First-principles data

LDA predicts that NiP4Pb3 [#121] (-2% biaxial strain in the (100) plane) has a N(E) within ~0.2 eV of E_F of 0.174 states/eV per atom, a total energy per atom referenced to zero strain of 4.964 meV atom⁻¹ and an average of the two in-plane principal stresses (tension taken as positive) of -1.754 GPa.
rev-vdW-DF2 predicts that Ge2SSe2Sn2Te [#6] (at 3 GPa) has a calculated band gap of 0.21 eV.
PBEsol gives MoGeSi [I4mm] (+2% biaxial strain in the (001) plane, other dimensions held) a total energy per atom referenced to zero strain of 15.99 meV atom⁻¹ and an average of the two in-plane principal stresses (tension taken as positive) of 8.828 GPa.
WC predicts that AgW3 [#10] (at 2.5 GPa) has a N(E) within ~0.2 eV of E_F of 0.652 states/eV per atom.
vdW-DF-C09 predicts that ordered Hf0.6Zr0.4N [#166] (-0.5% biaxial strain in the (0001) plane) has a volume of 11.6 Å³/atom.
PBE+D3(BJ) predicts that W3NbS7Se [P3m1] (+2% biaxial strain in the (0001) plane, other dimensions held) has a total energy per atom referenced to zero strain of 11.60 meV atom⁻¹ and an average of the two in-plane principal stresses (tension taken as positive) of 5.164 GPa.
PBE0@PBE predicts that 4H-ZnSe [P63mc] (+1.2% biaxial strain in the (0001) plane) has a calculated band gap of 3.05 eV. When unstrained ZnSe (zincblende, F-43m) is measured, the band gap is 2.7 eV (298 K).
SevenNet-0 (machine-learned potential) predicts that AgHg2N [#123] (remark: without LO-TO splitting) has a highest Γ-point phonon frequency of 490 cm^-1.
SevenNet-l3i5 (machine-learned potential) predicts that CrMnSe2 [#123] has a c44 of 19.92 GPa, a polycrystalline Poisson's ratio ν (Hill average) of 0.249, an isotropic aggregate V_P of 3.622 km/s, a transverse elastic wave velocity in the polycrystal of 2.094 km/s and a θ_D from the mean sound velocity of 259.0 K.
PBE predicts that NbP [I41md] (+1.5% biaxial strain in the (100) plane, other dimensions held) (remark: without LO-TO splitting) has a highest Γ-point phonon frequency of 372 cm^-1. Measurements on unstrained NbP (I41md) find a highest zone-centre phonon of 391 cm⁻¹ (single crystal, Raman at room temperature).
PBEsol predicts that Co2CuO4 [#160] (+2% uniaxial strain along [0001]) has a calculated band gap of 0.00 eV. Measurements on unstrained Co2CuO4 (spinel, Fd-3m) find an optical gap of 1.38 eV (powder, direct transition, 32 nm crystallites, diffuse reflectance).
r2SCAN predicts that MgCd5S3Se3 [P3m1] has a calculated minimum direct energy gap of 1.323 eV.
r2SCAN predicts that AuNiSn8 [#21] has an E_form of -0.01 eV atom⁻¹.
PBEsol predicts that CdCu2O4Sn [#12] (-1.2% biaxial strain in the (100) plane) (remark: doubtful: the gap is so narrow that the bands may be crossed or inverted) has a calculated band gap of 0.10 eV.
PBEsol gives an atomically thin sheet of GeSb2Te4 an IP of 4.84 eV.
rVV10 predicts that I4Zr [#13] (-2.4% uniaxial strain along [100]) has a calculated minimum direct energy gap of 1.720 eV.